First-principles data

AlN4Y3 (No. 166)
functional: PET-MAD-S 1.6 (machine-learned potential)
mean atomic volume: 13.1 Å^3/atom

HfNb2VC4 (I4/mmm)
functional: DFT (r2SCAN)
mean atomic volume: 11.0 Å^3/atom

iodyl fluoride (No. 9)
functional: PET-OMat-S+D3(BJ) (machine-learned potential)
mean atomic volume: 16.2 Å^3/atom

Ta3NbMo2 (P4/mmm)
functional: optB88-vdW
mean atomic volume: 17.3 Å^3/atom

PdPt3Ni4Ge2Si2 (I4mm)
functional: DFT-PBEsol
mean atomic volume: 12.9 Å^3/atom

PbTe (P63/mmc)
functional: DFT-PBEsol
mean atomic volume: 33.9 Å^3/atom
expt.: PbTe (Fm-3m): volume 29.18 Å³/atom (diffraction)

H6KRhSr (No. 216), +3% (110) biaxial strain
functional: DFT-PBEsol
mean atomic volume: 13.0 Å^3/atom

AlMoNiTi (No. 216)
functional: PET-OMat-S (machine-learned potential)
mean atomic volume: 14.2 Å^3/atom

indium oxychloride (No. 59)
functional: PBEsol+D3(BJ)
mean atomic volume: 18.7 Å^3/atom

sodium bismuth sulfide (No. 141)
functional: PET-OMat-S (machine-learned potential)
mean atomic volume: 24.8 Å^3/atom

F6NiSr (No. 166), -3% (11-20) biaxial strain
functional: MACE-MPA-0+D3(BJ) (machine-learned potential)
mean atomic volume: 12.4 Å^3/atom
expt.: unstrained F6NiSr (R-3m): volume 12.02 Å³/atom (diffraction)

AsGeMgP (No. 24)
functional: DFT-PBEsol
mean atomic volume: 23.2 Å^3/atom

FePPt (No. 129)
functional: SevenNet-l3i5 (machine-learned potential)
mean atomic volume: 12.9 Å^3/atom

Y3GeTe2 (C2/m)
functional: mBEEF
mean atomic volume: 28.3 Å^3/atom

CK (No. 71)
functional: WC
mean atomic volume: 25.8 Å^3/atom
expt.: CK (C2/m): volume 32.07 Å³/atom (diffraction)

MgZn5S2Se2Te2 (C2)
functional: MACE-MPA-0 (machine-learned potential)
mean atomic volume: 25.0 Å^3/atom

AgSnSb (F-43m)
functional: HISS+SOC
mean atomic volume: 26.2 Å^3/atom

AlGa5Sb6 (No. 156)
functional: DFT (r2SCAN)
mean atomic volume: 28.9 Å^3/atom

D03 Fe3Ge, +1.2% [111] uniaxial strain
functional: hybrid DFT (HSE06)
mean atomic volume: 12.6 Å^3/atom
expt.: unstrained Fe3Ge (P63/mmc): volume 12.21 Å³/atom (diffraction)

Co3Mo2Ni (No. 187)
functional: EAM (force field)
mean atomic volume: 13.1 Å^3/atom

AgLaTe2 (No. 113)
functional: MACE-MPA-0+D3(BJ) (machine-learned potential)
mean atomic volume: 31.5 Å^3/atom

lanthanum dibromide (No. 160)
functional: vdW-DF3-opt1
mean atomic volume: 32.5 Å^3/atom
expt.: LaBr2 (P63/mmc): volume 33.71 Å³/atom (diffraction)

CaSn2 (P-3m1), +1.5% uniaxial strain along [11-20]
functional: PET-OMat-S (machine-learned potential)
mean atomic volume: 30.9 Å^3/atom

GaInNSb (No. 160)
functional: HISS
mean atomic volume: 20.7 Å^3/atom

ferroelectric lithium niobate (No. 161), +2% (0001) biaxial strain
functional: BLYP
mean atomic volume: 11.7 Å^3/atom
expt.: unstrained LiNbO3 (R3c): volume 10.55 Å³/atom (diffraction)

Ga4BAs3Sb2 (Cm)
functional: DFT-PBEsol
mean atomic volume: 22.7 Å^3/atom

Ga4P3Sb (No. 215)
functional: DFT (LDA)
mean atomic volume: 21.8 Å^3/atom

Li2ZrP2 (P-3m1)
functional: HSE12s+SOC
mean atomic volume: 16.9 Å^3/atom

Ir2Zr (No. 65)
functional: DFT (LDA)
mean atomic volume: 15.7 Å^3/atom
expt.: Ir2Zr (Fd-3m): volume 16.61 Å³/atom (diffraction)

AsClSe (No. 156)
functional: PET-MAD-S 1.6+D3(BJ) (machine-learned potential)
mean atomic volume: 23.7 Å^3/atom

cubic spinel zinc germanate
functional: DFT-PBEsol
mean atomic volume: 10.4 Å^3/atom
expt.: Zn2GeO4 (R-3): volume 13.41 Å³/atom (diffraction)

titanite-type AlCaFO4Si
functional: DFT-PBEsol
mean atomic volume: 10.8 Å^3/atom
expt.: volume 10.76 Å³/atom (diffraction)